Simulation summary

Ca3SiN3 [R-3] / MACE-MPA-0+D3(BJ) (machine-learned potential) / average volume per atom: 14.7 A^3/atom
dicobalt carbide [Pnnm] / PBEsol / average volume per atom: 8.8 A^3/atom [lab value: volume 9.38 Å³/atom (diffraction)]
ordered Cd0.4Hg0.6S0.4Se0.6 [Cm], (100)-plane biaxial strain: -1.2% / N12 / average volume per atom: 27.2 A^3/atom
ordered Cs0.5K0.5ZnBi [P-3m1] / BLYP / average volume per atom: 38.8 A^3/atom
Cd3Be5Se4Te4 [R3m] / PBEsol / average volume per atom: 23.6 A^3/atom
V2Au3 [I4/mmm] / r2SCAN / average volume per atom: 15.7 A^3/atom
rock-salt LaN [Fm-3m], at 6 GPa / vdW-DF3-opt2 / average volume per atom: 17.6 A^3/atom [lab value: LaN (Fm-3m) at ambient pressure: volume 18.50 Å³/atom (diffraction)]
MgAg2SiTeSe3 [Cm] / OFR2 / average volume per atom: 25.9 A^3/atom
Mn2AlPt [P4/mmm] / HISS (remark: not the ground state) / average volume per atom: 15.2 A^3/atom
tin diselenide [R-3m] / r²SCAN+D3(BJ) / average volume per atom: 26.7 A^3/atom [lab value: SnSe2 (P-3m1): volume 25.64 Å³/atom (diffraction)]
Hf2W7 [P-3m1], (0001)-plane biaxial strain: -1% / r2SCAN / average volume per atom: 16.6 A^3/atom
IrCo6 [R-3m] / PBEsol / average volume per atom: 11.2 A^3/atom
AgCuAu2Sn2 [Immm], -1% uniaxial strain along [100] / PBEsol / average volume per atom: 18.7 A^3/atom
ordered PbGe0.5Si0.5P2 [I-4] / PBEsol / average volume per atom: 22.3 A^3/atom
silicon-III, -3% strain applied along the [110] axis / TM / average volume per atom: 17.4 A^3/atom [lab value: unstrained Si (Ia-3): volume 18.26 Å³/atom (diffraction)]
Pt5PbP [P4/mmm], (110)-plane biaxial strain: +2.4% / HSE06 / average volume per atom: 16.8 A^3/atom